Formula & Space group & System & Functional & Remark & Result & measured \\
\hline
Hg$_4$SeTe$_2$S & P1 & - & PET-OMAD-S+D3(BJ) (machine-learned potential) & - & bulk modulus 20 GPa & - \\
safflorite (CoAs$_2$) & Pnnm & +2% [100] uniaxial strain, lateral dimensions fixed & PBE & - & calculated band gap 0.00 eV & unstrained CoAs2 (P21/c): band gap 0.35 eV (thermal gap, approximate) \\
Se & R$\bar{3}$ & - & PBE+D3(BJ) & - & volume 24.8 Å³ per atom & volume 27.51 Å³/atom (diffraction) \\
wurtzite AlN & P63mc & -1.6% uniaxial strain along [0001] & r2SCAN & - & lowest optical phonon at the zone centre (negative if imaginary) 255.0 cm⁻¹ & - \\
GaTe & - & atomically thin sheet, in-plane ε$_{xx}$ = ε$_{yy}$ = +2.4% & MACE-MPA-0 (machine-learned potential) & without LO-TO splitting & top optical phonon 234 cm⁻¹ & - \\
Mg$_3$Sr & P6$_3$/mmc & biaxially strained by +2.25% in the (0001) plane, cell otherwise fixed & r2SCAN & - & calculated band gap 0.00 eV & - \\
cubic CaZrO3 & Pm-3m & - & GW (G0W0 from LDA) & - & calculated smallest direct gap 5.591 eV & - \\
FeBiO$_3$ & R3m & 12 GPa & r2SCAN & doubtful & largest spin moment on one atom 3.136 μB & FeBiO3 (rhombohedrally distorted perovskite, R3c) at ambient pressure: ordered moment 4.11 μB (single crystal, for Fe) \\
Mg$_4$Cd$_4$Te$_7$Se & P3m1 & - & RPBE & - & calculated smallest direct gap 1.512 eV & - \\
FeTiLa$_2$O$_6$ & R$\bar{3}$ & biaxial ε$_∥$ = +2%, (0001) plane & PBE & - & density of states within about 0.2 eV of the Fermi level 0.227 states/eV per atom; spin polarisation near the Fermi level -100 %; largest spin moment on one atom 3.373 μB & - \\
sodalite-type Al$_6$Ca$_4$O$_{13}$ & - & biaxial ε$_∥$ = -1%, (001) plane & PET-MAD-S 1.6 (machine-learned potential) & - & energy relative to the unstrained cell 1.237 meV/atom; mean in-plane stress, positive in tension -1.323 GPa & - \\
L10 HgPd & - & biaxial ε$_∥$ = +3%, (001) plane & PBE & - & volume 18.3 Å³ per atom & unstrained HgPd (P4/mmm): volume 16.95 Å³/atom (diffraction) \\
Hf$_2$PbCaO$_6$ & P4/mmm & - & SevenNet-0 (machine-learned potential) & without LO-TO splitting & top optical phonon 794 cm⁻¹ & - \\
W$_2$Hf$_2$CaS$_6$ & P4/mmm & 5 GPa & PW91 & - & density of states within about 0.4 eV of the Fermi level 0.337 states/eV per atom & - \\
ZnSn$_2$O$_3$ & C2/m & biaxial ε$_∥$ = +2%, (001) plane & r2SCAN & - & volume 16.8 Å³ per atom & - \\
BaPbSn2O6 & Amm2 & -0.8% biaxial strain in the (001) plane & PBE & doubtful & calculated band gap 0.79 eV & - \\